{"compound": "SSeZr", "space_group": "Imma", "system": "(1 1 0) face, 8.0 Å film", "method": "GGA-PBE", "electron affinity [eV]": 5.14}
{"compound": "w-boron nitride", "space_group": "P63mc", "system": "(10-10) face, 6.6 Å film", "measured": "BN (cubic, F-43m): electron affinity = -0.3 eV", "method": "GGA-PBEsol", "electron affinity [eV]": 1.28}
{"compound": "In2NP", "space_group": "P3m1", "system": "(11-20) surface, 7.8 Å film", "method": "WC", "electron affinity [eV]": 4.58}
{"compound": "InGaSe2", "space_group": "P3m1", "system": "sheet, 2 layers", "method": "optB86b-vdW", "remark": "doubtful", "electron affinity [eV]": 4.89}
{"compound": "MgGeAs2 (magnesium germanium diarsenide)", "space_group": "Pna21", "system": "(0 1 0) face, 12.6 Å film", "method": "GGA-PBEsol", "electron affinity [eV]": 4.16}
{"compound": "Janus PtSSe", "system": "2D form, 2 layers", "method": "DFT-LDA", "remark": "doubtful", "electron affinity [eV]": 4.30}
{"compound": "Al2InN4Sc", "space_group": "Imma", "system": "(1 1 0) face, 8.7 Å film", "method": "GGA-PBEsol", "electron affinity [eV]": 2.94}
{"compound": "1T-germanium(II) iodide", "system": "2D form, 2 layers", "method": "PBE0@PBE", "electron affinity [eV]": 3.15}
{"compound": "PbSe", "system": "(001) film, about 9 Å thick, with Sn for the outermost Pb", "method": "GGA-PBEsol", "electron affinity [eV]": 4.08}
{"compound": "orthorhombic tin(II) selenide", "space_group": "Pnma", "system": "2D form, 1 layer", "measured": "SnSe (orthorhombic (GeS-type, Pnma)): electron affinity = 4.03 eV ((100) face, photoemission plus optical absorption)", "method": "GGA-PBE", "electron affinity [eV]": 3.55}
{"compound": "BiCuOTe", "space_group": "P4/nmm", "system": "(1 0 0) face, 8.1 Å film", "method": "GGA-PBE", "electron affinity [eV]": 3.69}
{"compound": "RbTlTe", "space_group": "Pnma", "system": "(010) surface, 5.1 Å film", "method": "HSE06@PBE", "electron affinity [eV]": 1.22}
{"compound": "As2CaGa2", "space_group": "R-3m", "system": "(11-20) face, 8.1 Å film", "method": "r²SCAN", "electron affinity [eV]": 3.37}
{"compound": "Ga5InSe6", "system": "2D form", "method": "PBE0@PBE", "remark": "doubtful", "electron affinity [eV]": 3.17}
{"compound": "B1 calcium monoselenide", "system": "(0 0 1) face, 11.8 Å film", "measured": "CaSe (Fm-3m): electron affinity = 2.32 eV (temperature dependence of conductivity and thermionic emission)", "method": "GGA-PBE", "electron affinity [eV]": 2.59}
{"compound": "HfSSe", "space_group": "C2/m", "system": "2D form, 1 layer", "method": "r²SCAN+D3(BJ)", "remark": "doubtful: the k-points may have missed a band edge, or a crossing of bands", "electron affinity [eV]": 4.96}
{"compound": "Hf2TeSe3", "space_group": "P-3m1", "system": "sheet, 1 layer", "method": "r²SCAN+rVV10", "electron affinity [eV]": 5.07}
{"compound": "beta-trisilicon tetranitride", "system": "(0001) face, 4.4 Å film", "measured": "Si3N4 (amorphous): electron affinity = 2.1 eV", "method": "PBEsol+D3", "electron affinity [eV]": 4.66}
{"compound": "ZrTiO4 (zirconium titanate)", "space_group": "Pmn21", "system": "(1 0 0) face, 7.9 Å film", "method": "GGA-PBEsol", "electron affinity [eV]": 3.65}
{"compound": "NaCdSb", "space_group": "Pnma", "system": "(010) surface, 4.7 Å film", "method": "GGA-PBEsol", "electron affinity [eV]": 3.23}
{"compound": "Janus SnSSe", "space_group": "P3m1", "system": "sheet, 2 layers", "method": "PBE+D3(BJ)", "remark": "doubtful", "electron affinity [eV]": 5.03}
{"compound": "GaInP2", "space_group": "Pmn21", "system": "(1 0 0) face, 4.0 Å film", "method": "GGA-PBE", "electron affinity [eV]": 3.68}
{"compound": "HfO2 (hafnium dioxide)", "system": "(100) surface slab, about 9 Å thick, with Ti for the outermost Hf", "method": "DFT-LDA", "electron affinity [eV]": 4.85}
{"compound": "Al6C3SeS2", "system": "(10-10) film, about 10 Å thick ({11-20} on the underlying hexagonal axes), with In for the outermost Al", "method": "HSE06@PBE", "electron affinity [eV]": 3.31}